monoclinic Br1 Cl2 In1 [No. 12], +4.5% shear, axes [010] and [001]; HSE06+D3; calculated band gap 4.35 eV
Cs3RbCu2As2 [Pm]; DFT (r2SCAN); calculated band gap 1.07 eV
Ga5P3AsSb [R3m]; r2SCAN0; calculated band gap 1.50 eV
monoclinic C4 K1 Na1 Pt2 Rb2 [No. 8]; mBEEF (remark: doubtful: the cell isn't fully relaxed); calculated band gap 0.86 eV
orthorhombic O3 Se1 Sn1 Sr2 [No. 40]; DFT (r2SCAN); calculated band gap 2.55 eV
tetragonal Na1 O2 Tb1 [No. 141], +1% equibiaxial strain in (001); LDA (VWN); calculated band gap 0.00 eV
chalcopyrite CdGeAs2 [I-42d], +3% uniaxial strain along [110], other dimensions held; B1WC (remark: doubtful); calculated band gap 0.40 eV; vs measured: unstrained CdGeAs2 (I-42d): band gap 0.53 eV (0 K)
ScNiSi [P-62m], on the lattice of ScNiAl; hybrid DFT (HSE06); calculated band gap 0.00 eV
rhombohedral Cd4 Mg2 S7 Zn1 [No. 160], lattice parameters set to Mg$_{2}$Cd$_{4}$ZnSe$_{7}$ values; HSE12s; calculated band gap 2.23 eV
tetragonal Na2 S4 Sn1 Sr1 [No. 121]; GW (G₀W₀@LDA); calculated band gap 3.40 eV; vs measured: Na2 S4 Sn1 Sr1 (R3c): band gap 3.12 eV (powder, optical absorption edge)
cubic Au1 Ca1 P1 Sr1 [No. 216]; WC; calculated band gap 0.44 eV
orthorhombic O4 P1 Rb2 Tl1 [No. 44], lattice parameters set to K$_{2}$TlPO$_{4}$ values; DD-r2SCANH; calculated band gap 6.64 eV
trigonal Cs1 K1 Li2 Te2 [No. 164]; hybrid DFT (HSE06); calculated band gap 3.31 eV
TiO2-II [Pbcn], +5.4% shear strain between [001] and [100]; HISS; calculated band gap 4.89 eV; vs measured: TiO2 (Pbcn): band gap 3.18 eV (powder, nanostructure, valence-loss EELS and UV-VIS diffuse reflectance)
orthorhombic Ag1 O2 Sb1 [No. 62]; DD-r2SCANH; calculated band gap 2.38 eV
trigonal H1 In1 Sn1 Sr1 [No. 156]; PBE0+SOC; calculated band gap 1.20 eV
FePb [P6/mmm]; r2SCAN+SOC; calculated band gap 0.00 eV
rhombohedral As2 Ga4 P1 Sb1 [No. 160], lattice parameters set to In$_{4}$PAs$_{2}$Sb values; hybrid DFT (HSE06); calculated band gap 0.00 eV
tetragonal Hg1 O2 Rb2 [No. 139], -2% equibiaxial strain in (110); HSE06@PBE; calculated band gap 3.62 eV
monoclinic Ga2 P1 Sb1 [No. 8]; HISS; calculated band gap 1.37 eV
trirutile-type MgTa$_{2}$O$_{6}$, -3% equibiaxial strain in (001); revTPSS; calculated band gap 3.17 eV; vs measured: unstrained MgTa2O6 (P42/mnm): band gap 4.28 eV (absorption edge in optical transmission)
SrTiO3 [P21/m], -1.5% uniaxial strain along [001]; HISS; calculated band gap 6.65 eV; vs measured: unstrained SrTiO3 (perovskite): band gap 3.2 eV (indirect, approximate)
tetragonal B1 Mg3 N3 [No. 123], uniaxial strain ε = -2.4% along [001]; hybrid DFT (HSE06); calculated band gap 0.91 eV
hexagonal Cu3 Ru5 [No. 187]; DFT (LDA); calculated band gap 0.00 eV